Simulation summary

crystal & symmetry & case & theory & remark & result & experiment \\
\hline
γ-GaSe & R3m & sheet, 1 layer & r²SCAN+D4 & - & cleavage energy 0.2 J m⁻² & - \\
BiSbSe2I2 & Pmc21 & 2D sheet, 2-layer & HSE06@PBE & - & computed bandgap energy 2.0 eV & - \\
In2Al2PAs3(010) slab & Cm & 8.2 Å thick film & PBE0@PBE & - & valence band maximum below the vacuum level 5.9 eV & - \\
CdMg2ZnO4 & Amm2 & Al substituting for Zn, 1 in 4 & LDA & - & computed largest eigenvalue gap in the neighborhood of the Fermi level 1.228 eV; computed energy gap between occupied and unoccupied states 0.000 eV & - \\
InSc2N3 & Immm & - & PBEsol & - & lattice parameter a 3.215 Å; cell length b 4.531 Å; unit-cell parameter c 9.563 Å; density ρ 5.883 g/cm^3; avg. NN distance rNN 2.221 Å; separation of the closest pair of atoms 2.199 Å & - \\
hexagonal close-packed lithium(0001) slab & - & 7.6 Å thick film & PBE & - & WF 3.4 eV & Li (Im-3m): work function = 2.93 eV \\
RbFeCl3(10-10) slab & P63/mmc & 12.2 Å thick film & LDA & - & average DOS within approximately ±0.2 eV of the Fermi level 0.895 states/eV per atom; spin polarization near the Fermi level -100 %; maximum local spin moment 3.363 Bohr magnetons & - \\
Co2CrSi Heusler alloy & - & neutral point defect Cr_{Co}, 32-atom supercell, elemental reference states & PBE & doubtful: it includes the strain energy of another functional's geometry & formation energy 0.2 eV & - \\
PtCu3 & Pm-3m & Ir substituting for Pt, 1 in 8 & PBE & - & average DOS within approximately ±0.4 eV of the Fermi level 0.492 states/eV per atom & - \\
CuAu-type NiPt(110) slab & - & 3.8 Å thick film & PBE & - & magnetic moment 0.6 μ_B/atom & - \\
CsKY2Cd2N4 & I-42m & - & r2SCAN & - & Hill shear modulus 16.44 GPa; E_Hill 43.66 GPa; highest zone-center phonon frequency of the computed cell 548.2 cm-1; enthalpy of mixing ΔH_mix from the P-4m2 end members CsYCdN2 and KYCdN2 6.569 meV atom⁻¹; Hill-averaged Poisson ratio 0.328 & - \\
Cd5S2SeTe2 & Cm & - & r2SCAN & - & lattice parameter a 7.589 Å; cell length b 4.381 Å; unit-cell parameter c 18.12 Å & - \\
bcc indium(111) slab & - & 5.5 Å thick film & PBE & doubtful & average DOS within approximately ±0.2 eV of the Fermi level 0.580 states/eV per atom & - \\
In2AlP3(100) slab & I-4m2 & 4.1 Å thick film & LDA & - & E_vac − E_CBM 4.0 eV & - \\
TiTaGe2Si2 & C2 & - & vdW-DF & - & computed bandgap energy 0.0 eV & - \\
Janus SnSSe & P3m1 & sheet, 3 layers & LDA & doubtful & valence band maximum below the vacuum level 6.5 eV & - \\